Computed values

Within BEEF-vdW, Cu₆Sn (R3̄m, #166) is found to have a volume of 13.9 Å³/atom.

LuScNb2Si2 (Ima2) was studied in PET-OMAD-S (machine-learned potential), where its volume equals 18.6 Å³/atom.

Within DFT-PBEsol, Sc₄IrCoAu₂ (R3̄m, #166) is found to have a volume of 17.2 Å³/atom.

Experiment gives SrTa4O11 (P6322) a volume of 13.05 Å³/atom (295 K, diffraction). SrTa₄O₁₁ (P6₃22, #182) was studied in DFT-PBEsol, where its volume equals 13.0 Å³/atom.

Within WC, Cs₃SbBr₆ (Fm3̄m, #225) is found to have a volume of 43.5 Å³/atom.

Within revPBE0, InSbSe2 (R-3m) is found to have a volume of 27.9 Å³/atom.

VRu₃ (I4/mmm, #139) was studied in DFT-r2SCAN, where its volume equals 13.5 Å³/atom.

Within MS-PBEl, BaSr₂CdTe₄ (P2/m, #10) is found to have a volume of 38.3 Å³/atom.

Within DFT (LDA), ordered InSb₀.₅As₀.₅ (P4̄m2, #115) (under uniaxial strain of -1% in the [110] direction) is found to have a volume of 30.6 Å³/atom.

TiSiGe (Amm2) was studied in DFT-HSE06, where its volume equals 14.9 Å³/atom.

Within DFT-r2SCAN, TiWRu₃Co₃ (P4̄m2, #115) (ε_biax = -1% in the (100) plane) is found to have a volume of 12.6 Å³/atom.

Mg2GeSiO6 (Cc) (-1.2% uniaxial strain along [001]) was studied in rigid-ion Morse (force field) (remark: doubtful: this method may have relaxed the cell to another structure than the given one), where its volume equals 11.5 Å³/atom.

In experiments on unstrained TiPd3 (Pm-3m), the volume is 13.94 Å³/atom (diffraction). Within MACE-MPA-0 (machine-learned potential), L12 TiPd₃ (Pm3̄m, #221) (ε_biax = -2% in the (111) plane) is found to have a volume of 14.7 Å³/atom.

MoW₃S₇Se (P3m1, #156) was studied in GFN1-xTB (tight binding) (remark: doubtful: it relaxed to a cell whose proportions differ from the given one's by over 8%), where its volume equals 17.3 Å³/atom.

Within DFT-r2SCAN, Sc₄Hf₂TlIn (P4/mmm, #123) (ε_biax = -0.75% in the (001) plane) is found to have a volume of 22.8 Å³/atom.

BaMgF₂ (R3̄m, #166) was studied in DFT-r2SCAN, where its volume equals 23.4 Å³/atom.